Simulation summary

Q: What does rev-vdW-DF2 give for double perovskite Ba2MgWO6 (space group #225)?
A: The theoretical Eg^dir is 2.94 eV.

Q: What does GGA-PBE give for YInO3 (space group P63cm)?
A: The theoretical Eg^dir is 2.24 eV.

Q: What does HSEsol give for tetragonal BaO2 (space group I4/mmm)?
A: The theoretical Eg^dir is 3.53 eV.

Q: What does TASK give for rock-salt BaSe (space group #225) (after r2SCAN+rVV10 structural relaxation)?
A: The theoretical Eg^dir is 3.68 eV.
In experiments on BaSe (Fm-3m), the smallest direct gap is 3.66 eV (NaCl type, single crystal, 2 K, direct gap at X point).

Q: What does r2SCANh give for MgTa2O6 (space group P42/mnm)?
A: The theoretical Eg^dir is 4.30 eV.
As measured, it has an optical gap of 4.28 eV (at an unstated temperature, from the absorption edge in transmission, on a single crystal).

Task: estimate the HSE06 with spin-orbit coupling result for Sr2PbO4-type Cd2SnO4 (structure from r2SCAN relaxation).
Answer: theoretical Eg^dir 2.09 eV

Q: What does G0W0@r2SCAN give for 2H-MoSe2 (space group P63/mmc) (on the r2SCAN+rVV10 structure)?
A: The theoretical Eg^dir is 1.76 eV.
Measurements on it find a smallest direct gap of 1.47 eV (single crystal, optical absorption).

Q: What does PBE+D3 give for Cs2AgInCl6 double perovskite (space group Fm-3m)?
A: The theoretical Eg^dir is 0.97 eV.

Q: What does G0W0@r2SCAN, plus r2SCAN's shift by spin-orbit coupling give for Tl2TeI6 (space group #14) (after r2SCAN+rVV10 structural relaxation)?
A: The theoretical Eg^dir is 2.29 eV.
Experimentally, it has an optical gap of 1.47 eV (optical).

Q: What does r2SCAN0 give for Ba3GeS5 (space group Pnma)?
A: The theoretical Eg^dir is 4.32 eV.
In experiments on Ba3GeS5 (Pnma), the band gap is 3.0 eV (orthorhombic, single crystal).

Q: What does LAK give for SrHI3O9 (space group P21/c) (on the r2SCAN structure)?
A: The theoretical Eg^dir is 3.84 eV.

Task: estimate the TASK result for YAG (Y3Al5O12) (space group #230) (structure from r2SCAN relaxation).
Answer: theoretical Eg^dir 6.21 eV
Measurements on it find an optical gap of 6.4 eV (garnet, single crystal).